Calculated properties

SiGe7 [P-43m], +0.8% biaxial strain in the (111) plane; DFT-LDA (remark: without LO-TO splitting); highest zone-center phonon frequency 386 cm-1
GeBi3SbTe7 [P3m1], +1.2% uniaxial strain along [11-20]; DFT-LDA (remark: doubtful: the gap is so narrow that the bands may be inverted); mean electron effective mass 0.10 m_e
B2 cobalt aluminide, +1% (001) biaxial strain, out-of-plane dimension fixed; DFT-LDA; density of states within about 0.2 eV of the Fermi level 0.420 states/eV per atom; mean Fermi velocity 3.289 10⁵ m/s; energy relative to the unstrained cell 3.154 meV/atom; mean in-plane stress, positive in tension 4.592 GPa
ZrTiO4 [Cmmm]; PET-MAD-S 1.6 (machine-learned potential); volume 12 Å³/atom
BaMnPBi [I4/mmm], -1.5% uniaxial strain along [001]; MACE-MPA-0 (machine-learned potential) (remark: not the ground state); volume 27 Å³/atom
VRuO4 [Cmmm], +2.4% uniaxial strain along [001]; vdW-DF-cx; volume 10 Å³/atom
lead hafnium titanium oxide (Pb₂HfTiO₆) [P4mm], +0.75% (100) biaxial strain; PBEsol+U; volume 14 Å³/atom
strontium zirconium tin oxide (Sr₂ZrSnO₆) [P4mm]; DFT (PBE); density 5.627 g/cm³; mean distance to the nearest neighbour 2.221 Å; lattice constant a 4.151 Å; lattice constant c 8.239 Å; mean distance from the Sn site to its 6 nearest neighbours 2.063 Å
Ca2TiSnO6 [P4/mmm]; DFT (PBEsol); bulk modulus 175 GPa
niobium aluminum nitride (Nb₄AlN₅) [C2/m], -3% (100) biaxial strain; DFT (PBE); density of states within about 0.2 eV of the Fermi level 0.328 states/eV per atom; mean in-plane stress, positive in tension -13.45 GPa
rock-salt indium phosphide; PET-OMAD-S (machine-learned potential); bulk modulus 80 GPa; vs measured: bulk modulus = 130 GPa (6-coordinate, high-pressure phase)
wurtzite silicon carbide; GW (G0W0@PBE); calculated band gap 3.1 eV; vs measured: band gap = 3.2 eV (2H)
InGaN2 [P3m1], -3% uniaxial strain along [11-20], other dimensions held; PBE0@PBE; calculated band gap 2.0 eV; vs measured: In0.5Ga0.5N (alloy, wurtzite, P63mc): band gap = 1.75 eV (film, 295 K, optical absorption)
hafnium cobalt ruthenium silicide (HfCoRuSi₂) [Cmme]; r2SCAN meta-GGA; density 9.210 g/cm³; mean distance to the nearest neighbour 2.395 Å; lattice constant a 5.537 Å; lattice constant b 9.427 Å; lattice constant c 5.453 Å; mean distance from the Ru site to its 4 nearest neighbours 2.326 Å
ordered AlAs₀.₅P₀.₅ [P4̄m2], -1.5% uniaxial deformation along [110], cell otherwise fixed; HSE06 hybrid DFT (remark: doubtful: it includes the strain energy of another functional's geometry); energy relative to the unstrained cell 0.712 meV/atom
ordered Cs₀.₂Rb₀.₈ [C2/m]; DFT (PBE) (remark: doubtful); density of states at the Fermi level 0.875 states/eV per atom
Cu-In-Al compound CuInAl [Fmmm]; DFT-LDA; density of states within about 0.2 eV of the Fermi level 0.343 states/eV per atom
Au-Bi compound Au₃Bi [Fm3̄m]; MACE-MPA-0 (machine-learned potential) (remark: without LO-TO splitting); highest zone-center phonon frequency 79 cm-1
KBr [Pm-3m], at 8 GPa; DFT-LDA; volume 23 Å³/atom; vs measured: KBr (Fm-3m) at ambient pressure: volume = 35.69 Å³/atom (diffraction)
TaGeC₂ [P3m1], P3m1 ordered phase, 38% dissimilar pairs; r2SCAN meta-GGA; density of states within about 0.4 eV of the Fermi level 0.271 states/eV per atom; energy relative to the P63mc order -47.14 meV/atom
lanthanum scandate [P3m1]; GW (G0W0@PBE) (remark: doubtful: the step to a band edge, which was taken from another method's bands, may not hold here); calculated band gap 5.4 eV; vs measured: LaScO3 (Pnma): band gap = 6.0 eV (onset of optical conductivity)
scandium indium gallium nitride (Sc₂InGaN₄) [P3m1], P3m1 ordered phase, 20% dissimilar pairs; PET-OMat-S (machine-learned potential); volume 14 Å³/atom
tantalum niobium carbide (Ta₅NbC₆) [Cmmm]; RPBE (remark: doubtful: it includes the strain energy of another functional's geometry); formation energy -0.7 eV/atom
HS [P4₁2₁2]; rev-vdW-DF2; volume 15 Å³/atom